Within HSE12s, LaLu₂Cu (space group #99) (remark: without LO-TO splitting) is found to have a top optical phonon of 124 cm-1.
Within SevenNet-l3i5 (machine-learned potential), ZrWCoSi2 (space group I-4m2) (+3% biaxial strain in the (110) plane) (remark: without LO-TO splitting) is found to have a top optical phonon of 448 cm-1.
LiCaZrAu (space group #216) was studied in PBEsol (remark: without LO-TO splitting), where its top optical phonon equals 325 cm-1.
Within PBEsol, SiO₂ (space group #4) (pressurized to 4 GPa) (remark: without LO-TO splitting) is found to have a top optical phonon of 1249 cm-1. Experimentally, SiO2 (rutile (stishovite), P42/mnm) at ambient pressure has a highest zone-centre phonon of 967 cm⁻¹ (Raman scattering).
Mg₄CuGa (space group #97) ((100) biaxial strain, ε = +3%) was studied in PBEsol (remark: without LO-TO splitting), where its top optical phonon equals 270 cm-1.
Within HSE06, YPdAu₄ (space group #160) (remark: without LO-TO splitting) is found to have a top optical phonon of 248 cm-1.
CaO (space group #136) was studied in WC (remark: without LO-TO splitting), where its top optical phonon equals 490 cm-1. In experiments on CaO (Fm-3m), the highest zone-centre phonon is 311 cm⁻¹.
Within PBEsol, W₂CoIr₃ (space group #166) (constrained to the Nb₂CoIr₃ lattice) (remark: without LO-TO splitting) is found to have a top optical phonon of 348 cm-1.
Within r²SCAN, NaAgGa2Te4 (space group I-4) (-2.25% biaxial strain in the (001) plane, other dimensions held) (remark: without LO-TO splitting) is found to have a top optical phonon of 219 cm-1.
Within MACE-MPA-0 (machine-learned potential), AgCuIn₄ (space group #123) (remark: without LO-TO splitting) is found to have a top optical phonon of 135 cm-1.
Within HSE06, Gd₂Si₂O₇ (space group #12) ((100) biaxial strain, ε = +1.5%) (remark: without LO-TO splitting) is found to have a top optical phonon of 1075 cm-1.
VRhZn (space group P4/nmm) was studied in PBEsol (remark: without LO-TO splitting), where its top optical phonon equals 336 cm-1.
CaAlGaSe₄ (space group #40) was studied in r²SCAN (remark: without LO-TO splitting), where its top optical phonon equals 397 cm-1.
ordered ZnSnAs₁.₅Sb₀.₅ (space group #5) ((001) biaxial strain, ε = -0.8%) was studied in SG4 (remark: without LO-TO splitting), where its top optical phonon equals 241 cm-1.
Within r²SCAN, Na₂MgGeSe₄ (space group #82) (pressurized to 1 GPa) (remark: without LO-TO splitting) is found to have a top optical phonon of 322 cm-1.
Within HSE06, RbScO₂ (space group #194) (uniaxial strain ∥ [1-100]: -1%) (remark: without LO-TO splitting) is found to have a top optical phonon of 615 cm-1.
Within PBEsol, VRuGe (space group #187) (remark: without LO-TO splitting) is found to have a top optical phonon of 298 cm-1.
CaZn₇O₈ (space group #156) ((10-10) biaxial strain, ε = +1.5%) was studied in r²SCAN (remark: without LO-TO splitting), where its top optical phonon equals 553 cm-1.
Within HSE06, CoCuSn₂ (space group #119) (remark: doubtful: the run may have ended in a false, metastable or unconverged electronic or spin state; without LO-TO splitting) is found to have a top optical phonon of 158 cm-1.
ScTaO4 (space group C2/c) (-3.6% biaxial strain in the (001) plane) was studied in r²SCAN (remark: without LO-TO splitting), where its top optical phonon equals 860 cm-1.
ScRuCo₂C (space group #123) ((001) biaxial strain, ε = -1%) was studied in PET-OMat-S (machine-learned potential) (remark: without LO-TO splitting), where its top optical phonon equals 579 cm-1.
Sn₃P₄ (space group #215) was studied in PBEsol (remark: without LO-TO splitting), where its top optical phonon equals 307 cm-1.
Within LDA, Al₅PBi₂Sb₂ (space group #160) ((0001) biaxial strain, ε = +1.6%) (remark: without LO-TO splitting) is found to have a top optical phonon of 413 cm-1.
Cd4SSeTe2 (space group P-42m) (+6.75% shear strain between [001] and [100]) was studied in Stillinger-Weber (force field) (remark: without LO-TO splitting), where its top optical phonon equals 339 cm-1.